Zn4SSe3 (space group P3m1) (-1.5% equibiaxial strain in (0001)) was studied in PBEsol (remark: without LO-TO splitting), where its highest optical phonon frequency at Γ equals 319 cm^-1.
Within HSE06, Sn5S2Se2Te (space group R3m) (on the lattice of Pb5S2Se2Te) is found to have a calculated energy gap of 0.49 eV.
intermetallic HfNb3Zn4 (space group I4/mmm) was studied in LDA, where its volume per atom equals 15.5 Å³/atom.
Within r²SCAN, intermetallic TaIrNiZn (space group I-4m2) is found to have a lattice parameter a of 3.902 angstrom, a c lattice constant of 7.285 angstrom, a ρ_calc of 14.89 g/cm³ and an avg. NN distance rNN of 2.669 angstrom.
intermetallic CrMnAl (space group I4mm) was studied in HSE06, where its Debye temperature ΘD from the average sound velocity equals 698.4 K.
ZrVSi (zirconium vanadium silicide) (space group P4/nmm) was studied in LDA, where its heat of formation equals -0.80 eV/atom.
Sb4SeTe5 (space group C2/m) was studied in r²SCAN, where its volume per atom equals 34.0 Å³/atom.
Within PBEsol, intermetallic AgAl3 (space group C2/c) is found to have a N(E) within ~0.2 eV of EF of 0.353 states/eV per atom.
intermetallic AuNi2Zn (space group I-4m2) was studied in PBEsol, where its lowest ω_opt(Γ) (< 0 if imaginary) equals 129.4 cm^-1.
Within PET-OMat-S (machine-learned potential), V3B4 (space group Immm) (-1% uniaxial strain along [100]) is found to have a ΔE vs. the undeformed cell of 1.517 meV per atom and an axial stress under uniaxial loading (tensile positive) of -5.694 GPa.
Within r²SCAN, intermetallic Zr2Al (space group Amm2) is found to have a lattice parameter a of 4.783 angstrom, a unit-cell edge length b of 9.575 angstrom, a c lattice constant of 5.532 angstrom, a ρ_calc of 5.490 g/cm³, an avg. NN distance rNN of 2.989 angstrom and an average distance between Zr and its 12 nearest neighbours of 3.137 angstrom. Measurements on Zr2Al (phase not stated) find a density of 5.654 g/cm³ (X-ray density).
Within r²SCAN, intermetallic MnCo2Sn4 (space group R-3m) is found to have a volume per atom of 16.8 Å³/atom.
Within HSE06+D3(BJ), LuGaTe3 (lutetium gallium telluride) (space group Cmc21) is found to have a calculated min. direct gap of 0.942 eV, a direction-averaged hole mass mh (harmonic mean) of 0.287 m_0, an arithmetic mean of the Voigt and Reuss shear moduli of 17.18 GPa, a VRH Young's modulus of 43.76 GPa and a ν_VRH of 0.274.
BiAsS (space group C2/m) (at 1 GPa) was studied in r2SCAN+D3(BJ), where its lowest ω_opt(Γ) (< 0 if imaginary) equals -46.67 cm^-1.
Sn6SiO8 (space group F-43m) (+2.25% shear strain between [110] and [001]) was studied in r2SCAN+D3(BJ)-ATM (remark: doubtful: the cells may differ in a second way, such as a distortion that only some of them made, so their differences needn't come from the stated change), where its long-wavelength refractive index n∞ averaged over polarisation directions equals 2.221.
Within PBEsol, intermetallic AlCo3Pt2 (space group P2/m) is found to have a heat of formation of -0.20 eV/atom.
BeZnTe2 (beryllium zinc telluride) (space group P-4m2) (uniaxial strain ∥ [001]: +0.75%) was studied in r²SCAN, where its ΔE vs. the undeformed cell equals 0.256 meV per atom and its axial stress under uniaxial loading (tensile positive) equals 0.445 GPa.
Within SCAN, SnSi7 (space group P3m1) is found to have a N(E) within ~0.2 eV of EF of 0.062 states/eV per atom.
Within r²SCAN, Mg2Sc6C (space group Fm-3m) is found to have a ν_VRH of 0.280.
HfTi3Zr4N2 (hafnium titanium zirconium nitride) (space group Fmmm) was studied in MS-B86bl, where its heat of formation equals -0.67 eV/atom.
Within r2SCAN+D3(BJ), In2TeSe (space group Cm) (uniaxial strain ∥ [010]: +2%) is found to have a volume per atom of 30.1 Å³/atom.
Within HSE06, Mg3VO4 (magnesium vanadium oxide) (space group P2/c) (-2.4% equibiaxial strain in (100)) is found to have a net magnetic moment μ of 0.00 μB per atom.
SnSiO4 (space group Cmmm) was studied in PBEsol (remark: without LO-TO splitting), where its highest optical phonon frequency at Γ equals 828 cm^-1.
Within HSE06+BSE, SrMgZn2F8 (strontium magnesium zinc fluoride) (space group Cmmm) (+0.8% equibiaxial strain in (001)) is found to have a binding energy E_bind of the lowest momentum-direct exciton of 1.995 eV and a refractive index at λ = 589 nm from the Bethe–Salpeter equation of 1.532.
LiSb3O4F2 (space group Amm2) was studied in r²SCAN, where its ρ_calc equals 4.998 g/cm³, its avg. NN distance rNN equals 2.130 angstrom, its lattice parameter a equals 5.167 angstrom, its unit-cell edge length b equals 5.175 angstrom and its average distance from the F site to the atoms in its nearest-neighbour shell equals 3.476 angstrom.
Within PET-OMat-S+D3(BJ) (machine-learned potential), ZnTe (zinc telluride) (space group F-43m) (shear strain of +4.5% between the [110] and [001] directions) is found to have a ΔE vs. the undeformed cell of 5.175 meV per atom and a shear stress τ of 1.350 GPa.
Within PBEsol, AgSeF6 (space group Fm-3m) is found to have a heat of formation of -1.49 eV/atom.
CsRbV2N4 (cesium rubidium vanadium nitride) (space group F-43m) (uniaxial strain ∥ [110]: -2%) was studied in r²SCAN (remark: without LO-TO splitting), where its highest optical phonon frequency at Γ equals 1072 cm^-1.
Within r2SCAN+D3(BJ)-ATM, In2CuO4 (indium copper oxide) (space group P4/ncc) (remark: not the ground state) is found to have a net magnetic moment μ of 0.14 μB per atom.
Within PBEsol, NaAuF2 (sodium gold fluoride) (space group P63/mmc) is found to have a heat of formation of -1.43 eV/atom.
marcasite FeS2 (+0.75% equibiaxial strain in (001)) was studied in PBEsol, where its volume per atom equals 13.2 Å³/atom. In the lab, unstrained FeS2 (Pnnm) shows a volume of 13.61 Å³/atom (diffraction).
Within SevenNet-l3i5 (machine-learned potential), Mg8Cu2AlZn (space group P422) (-0.5% uniaxial strain along [001]) (remark: without LO-TO splitting) is found to have a highest optical phonon frequency at Γ of 294 cm^-1.